Formula	Space group	System	Functional	Remark	Result	measured
Y2LuAlO6	R-3	neutral H interstitial, 30-atom cell	ωB97X	doubtful	theoretical maximum bandgap in the neighbourhood of the Fermi energy 5.426 eV	-
Al₂In₅As₇	I-4m2	Zn incorporated on the In sublattice (site 1 of 3), 1 in 10	HSE	-	theoretical maximum bandgap in the neighbourhood of the Fermi energy 0.834 eV; theoretical energy separation between the highest filled and lowest empty states 0.000 eV	-
Sn₃GeO₈	C222	-	HSE	-	theoretical maximum bandgap in the neighbourhood of the Fermi energy 3.261 eV; theoretical energy separation between the highest filled and lowest empty states 3.261 eV	-
NiCdRb₂F₆	Fm-3m	neutral F vacancy, 30-atom cell	DD-r²SCANH	not the ground state	theoretical maximum bandgap in the neighbourhood of the Fermi energy 3.890 eV; theoretical energy separation between the highest filled and lowest empty states 2.708 eV; net spin magnetic moment per cell 5 μB; highest spin moment of any atom 1.842 μB	-
H2MnAsO5	C2/c	-	GGA-PBEsol	not the ground state	theoretical maximum bandgap in the neighbourhood of the Fermi energy 0.694 eV; theoretical energy separation between the highest filled and lowest empty states 0.694 eV	-
Ba₂GeP₂	P2₁/c	-	vdW-DF-cx	-	theoretical maximum bandgap in the neighbourhood of the Fermi energy 0.541 eV; theoretical energy separation between the highest filled and lowest empty states 0.541 eV	-
SnTiHfS₆	-	neutral Ti vacancy in a sheet, 36-atom cell	HSE	-	theoretical maximum bandgap in the neighbourhood of the Fermi energy 1.497 eV; theoretical energy separation between the highest filled and lowest empty states 1.497 eV	-
Y2S2Se	Immm	Cl substituting for S, 1 in 14	LDA	-	theoretical maximum bandgap in the neighbourhood of the Fermi energy 1.646 eV; theoretical energy separation between the highest filled and lowest empty states 0.000 eV	-
AlFeRuTa	F-43m	-	HSE	-	theoretical maximum bandgap in the neighbourhood of the Fermi energy 1.206 eV; theoretical energy separation between the highest filled and lowest empty states 1.206 eV	-
Cs₂PoI₆	Fm-3m	-	DD-r²SCANH	-	theoretical maximum bandgap in the neighbourhood of the Fermi energy 3.008 eV; theoretical energy separation between the highest filled and lowest empty states 3.008 eV	-
MnMgRb₂F₆	Fm-3m	-	HSEsol	-	theoretical maximum bandgap in the neighbourhood of the Fermi energy 5.718 eV; theoretical energy separation between the highest filled and lowest empty states 5.718 eV; highest spin moment of any atom 4.451 μB	-
HfS₃ (hafnium trisulphide)	P2₁/m	-	DD-r²SCANH+SOC	-	theoretical maximum bandgap in the neighbourhood of the Fermi energy 2.287 eV; theoretical energy separation between the highest filled and lowest empty states 2.287 eV	band gap 1.95 eV
GaLa₃O₆	Cmc2₁	S incorporated on the O sublattice (site 1 of 4), 1 in 24	DD-r²SCANH	-	theoretical maximum bandgap in the neighbourhood of the Fermi energy 6.133 eV; theoretical energy separation between the highest filled and lowest empty states 6.133 eV	-
Pb₇S₆Se	R-3	neutral S vacancy, 28-atom cell	HSE	-	theoretical maximum bandgap in the neighbourhood of the Fermi energy 0.576 eV; theoretical energy separation between the highest filled and lowest empty states 0.576 eV	-
AlGaB₂As₄	Amm2	-	HSE	-	theoretical maximum bandgap in the neighbourhood of the Fermi energy 1.351 eV; theoretical energy separation between the highest filled and lowest empty states 1.351 eV	-
NbBaO₃	P6₃/mmc	vanadium incorporated on the Nb sublattice, 1 in 8	HSE	doubtful: the moment doesn't fit the electron count, so bands are partly filled on this k-mesh	theoretical maximum bandgap in the neighbourhood of the Fermi energy 1.760 eV; theoretical energy separation between the highest filled and lowest empty states 0.000 eV; net spin magnetic moment per cell 3 μB; highest spin moment of any atom 2.101 μB	-